First-principles data

C6H4Br2O2Se [Pc], at 0.5 GPa
functional: LDA
remark: doubtful
hole mass (harmonic mean over directions): 4.726 m_e

monoclinic Bi3CrNbO9 [P2_1, monoclinic]
functional: PBE+U
net magnetic moment: 0.1 μB per atom

TlLaIn2Cl6 [R3]
functional: B3PW91
volume: 38 Å³ per atom

rhombohedral Ag7Zr6F31 [R-3, rhombohedral], +1% [11-20] uniaxial strain, lateral dimensions fixed
functional: GW (G0W0@r2SCAN)
theoretical smallest direct gap: 5.877 eV

hexagonal zinc sulphide (ZnS) [P6_3mc, hexagonal], (0001) in-plane biaxial strain of +2%
functional: vdW-DF-cx
theoretical band gap: 2.1 eV
lab value: unstrained ZnS (β, F-43m): band gap = 3.6 eV (0 K)

Ca2Hf2S3O3 [Fmm2], on the lattice of Ca2Ti2S3O3
functional: LDA
theoretical band gap: 1.8 eV

tetragonal Cu2NiSn [P4/nmm, tetragonal]
functional: vdW-DF-C09
remark: doubtful: it relaxed to a cell whose proportions differ from the given one's by over 8%
volume: 14 Å³ per atom
lab value: Cu2NiSn (Fm-3m): volume = 13.26 Å³/atom (diffraction)

monoclinic BiSb3Te6 [C2, monoclinic]
functional: r2SCAN
remark: doubtful: a label or description may not fit the structure that was computed
density of states within about 0.4 eV of the Fermi level: 0.561 states/eV per atom

IrRhZnAl [P4222]
functional: r2SCAN
volume: 13 Å³ per atom

V2SiAs2S2 [P-6m2]
functional: HSE06
theoretical band gap: 0.0 eV

CsKMoOF5 [Imm2], +1% biaxial strain in the (010) plane
functional: r2SCAN
net magnetic moment: 0.1 μB per atom

Mo3VSe8 [P-6m2]
functional: AM05+SOC
density of states within about 0.4 eV of the Fermi level: 0.214 states/eV per atom
largest spin moment on one atom: 0.798 μB
largest orbital moment on one atom, in size: 0.008 μB